Calculated properties

As measured, GaFe3 (Fm-3m) has an ordered moment of 2.5 μB (for Fe). According to DFT (LDA), tetragonal GaFe3 (I4/mmm) has a density of states within about 0.4 eV of the Fermi level of 1.132 states/eV per atom, a spin polarisation near the Fermi level of -11.30 % and a largest spin moment on one atom of 2.294 μB.
At the r2SCAN+SOC level, Zn-site Li (LiZn) (site 3 of 3) in tetragonal Zn3AuSc4 (P4/mmm) (on 1 of 12 sublattice sites) shows a density of states within about 0.4 eV of the Fermi level of 0.671 states/eV per atom.
At the DFT-PBEsol level, Ti-site Nb (NbTi) (next to 8 Ti, 2 W and 4 Zn) in tetragonal Zn2WTi5 (I4/mmm) (on 1 of 20 sublattice sites) shows a density of states within about 0.4 eV of the Fermi level of 1.242 states/eV per atom.
At the DFT-PBEsol level, a neutral Cu antisite on the Ni site (CuNi) in orthorhombic Cu5NiCo2 (Pmm2) (32-atom simulation cell) shows a density of states within about 0.4 eV of the Fermi level of 0.730 states/eV per atom, a spin polarisation near the Fermi level of -42.33 %, a net spin moment of the cell of 12.82 μB and a largest spin moment on one atom of 1.607 μB.
According to hybrid DFT (HSE06), Si-site As (AsSi) in orthorhombic Ba3Ge2Si2 (Immm) (on 1 of 10 sublattice sites) has a density of states within about 0.4 eV of the Fermi level of 0.407 states/eV per atom.
According to hybrid DFT (HSE06), a neutral Hf interstitial in HfZrInAl (P4mm) (32-atom cell) has a density of states within about 0.4 eV of the Fermi level of 0.494 states/eV per atom.
According to DFT (r2SCAN), Si-site Al (AlSi) (next to 3 Mo, 5 Si and 2 W) in monoclinic MoW3Ge2Si6 (C2/m) (on 1 of 18 sublattice sites) has a density of states within about 0.4 eV of the Fermi level of 0.173 states/eV per atom.
According to TM, cubic Co4IrZr (F-43m) has a density of states within about 0.4 eV of the Fermi level of 1.187 states/eV per atom, a spin polarisation near the Fermi level of -59.65 % and a largest spin moment on one atom of 1.569 μB.
At the BEEF-vdW level, Ag-site Sc (ScAg) in rhombohedral AgInSe2 (silver indium selenide) (R-3m) (14.3% Sc doping) shows a density of states within about 0.4 eV of the Fermi level of 0.158 states/eV per atom.
According to MS0, Zr-site Ti (TiZr) in tetragonal Al5Ni2Zr (I4/mmm) (on 1 of 5 sublattice sites) has a density of states within about 0.4 eV of the Fermi level of 0.311 states/eV per atom.
At the GFN1-xTB (tight binding) level, the neutral H interstitial (H_i) in monoclinic Ge9C (Cm) (30-atom simulation cell) shows a density of states within about 0.4 eV of the Fermi level of 0.154 states/eV per atom.
At the hybrid DFT (HSE06) level, Ge-site Zn (ZnGe) in tetragonal Mg6SrGe2 (P4/mmm) (on 1 of 8 sublattice sites) shows a density of states within about 0.4 eV of the Fermi level of 0.283 states/eV per atom.
According to TM, Sn substituting for Al in ZrNbAlC (P-3m1) (1 in 8) has a density of states within about 0.4 eV of the Fermi level of 0.375 states/eV per atom.
At the MS0 level, a neutral Sb-on-Hf antisite in La3HfSb5 (P63/mcm) (36-atom cell) shows a density of states within about 0.4 eV of the Fermi level of 0.319 states/eV per atom.
At the DFT-PBEsol level, a neutral Zn vacancy (8-fold site) in Ca2Zn3Ga4Sn (P-4m2) (30-atom cell) shows a density of states within about 0.4 eV of the Fermi level of 0.278 states/eV per atom.
According to r2SCAN+SOC, a neutral Ge antisite on the W site (Ge_W) (next to 3 Ge and 7 Si) in orthorhombic W4VGe2Si8 (Fmm2) (45-atom simulation cell) has a density of states within about 0.4 eV of the Fermi level of 0.193 states/eV per atom.
At the hybrid DFT (HSE06) level, P-site Si (SiP) in NiAs-type aluminum phosphide (P63/mmc) (6.25% Si doping) shows a density of states within about 0.4 eV of the Fermi level of 0.140 states/eV per atom.
At the vdW-DF2 level, a neutral Si antisite on the Fe site (SiFe) (site 3 of 6) in orthorhombic CoFe14Si (Cmmm) (32-atom simulation cell) shows a density of states within about 0.4 eV of the Fermi level of 0.986 states/eV per atom, a spin polarisation near the Fermi level of 2.09 %, a net spin moment of the cell of 60.23 μB and a largest spin moment on one atom of 2.286 μB.
According to SCAN+rVV10, a neutral Sn monovacancy (VSn) in orthorhombic SnRh2Y5 (Fmmm) (32-atom simulation cell) has a density of states within about 0.4 eV of the Fermi level of 0.863 states/eV per atom.
According to rMS-RPBEl, a neutral B vacancy in Ta2NbB6 (P-31m) (27-atom cell) has a density of states within about 0.4 eV of the Fermi level of 0.267 states/eV per atom.
At the DFT-PBEsol level, Mg-site Ga (GaMg) in orthorhombic SnAu3La3Mg2 (Amm2) (on 1 of 8 sublattice sites) shows a density of states within about 0.4 eV of the Fermi level of 0.631 states/eV per atom.
At the DFT (r2SCAN) level, orthorhombic Al4Ir7RuTi4 (Amm2) (middle dopant–dopant configuration) shows a density of states within about 0.4 eV of the Fermi level of 0.275 states/eV per atom and an interaction energy of the pair (negative for attraction) of -0.022 eV.
At the HISS level, Pd-site Pt (PtPd) in trigonal PdScP (P31m) (on 1 of 9 sublattice sites) (remark: doubtful: the average over energy may be far from the value at the Fermi level itself, and can even change the other way) shows a density of states within about 0.4 eV of the Fermi level of 0.099 states/eV per atom.
At the DFT (LDA) level, Ti-site Sc (ScTi) in Heusler AlPd2Ti (on 1 of 8 sublattice sites) shows a density of states within about 0.4 eV of the Fermi level of 0.732 states/eV per atom.